compound & space group & case & method & remark & E$_{vac}$ − E$_{F}$ [eV] & measured \\
\hline
orthorhombic Ge1 Ni1 Pt1 Si1 & Pmn2$_{1}$, no. 31 & (100) slab, thickness t = 7.0 Å & PBEsol & - & 4.84 & - \\
As2 Ca1 Pd2 & - & (100) surface slab, about 9 Å thick, orientation given in the ordered crystal's axes, with antimony in place of the outermost arsenic & r2SCAN & - & 4.28 & - \\
Co2AsSb & Cm & (010) surface, 16.4 Å film & PBEsol & - & 4.94 & - \\
CoPtNi & Imm2 & (010) surface, 7.3 Å film & vdW-DF-cx & - & 4.81 & - \\
hexagonal CrSi$_{2}$ & - & (0001) slab, thickness t = 6.4 Å & BLYP & doubtful & 3.90 & CrSi2 (P6222): work function = 3.7 eV \\
Al1 Ti1 & - & (110) surface slab, around 8 Å thick, {100} surface in the parent cubic setting, substitutional Ga on the outermost Al sites & r2SCAN & doubtful & 4.02 & - \\
hexagonal close-packed Ru & - & (10-10) slab, thickness t = 14.0 Å & r2SCAN & - & 4.79 & work function = 4.6 eV (single crystal, (10-10) face, recommended from several methods) \\
rhombohedral Al1 Cu1 & R-3m, no. 166 & (10-10) slab, thickness t = 5.6 Å & revPBE & - & 4.11 & - \\
trigonal S1 Te1 Ti1 & P3m1, no. 156 & 2D sheet, layer count 2 & LDA & doubtful & 5.42 & - \\
B2 NiAl & Pm-3m & (110) surface, 8.1 Å film & PBEsol & - & 4.81 & work function = 4.81 eV (CsCl structure (B2), (110) face, photoemission low-energy cutoff) \\
Ir1 O2 & - & neutral iridium-site vacancy (V$_\text{Ir}$) in a sheet, 36 atoms/cell & LDA & - & 6.84 & - \\
β-Co & - & (110) slab, thickness t = 3.7 Å & PBEsol & - & 4.48 & Co (fcc, Fm-3m): work function = 5 eV \\
Ni3Ge2 & P-6m2 & (11-20) surface, 5.8 Å film & PBEsol & - & 4.82 & - \\
trigonal Cr1 Re2 & P-3m1, no. 164 & (0001) slab, thickness t = 6.6 Å & PBE & doubtful & 4.97 & - \\
D023 ZrAl3 & I4/mmm & (100) surface, 4.0 Å film & LDA & - & 4.13 & ZrAl3 (phase not stated): work function = 3.31 eV (1400 K, approximate) \\
rhombohedral C2 Cr1 Ta1 & R-3m, no. 166 & (10-10) slab, thickness t = 5.3 Å & PBE & - & 4.41 & - \\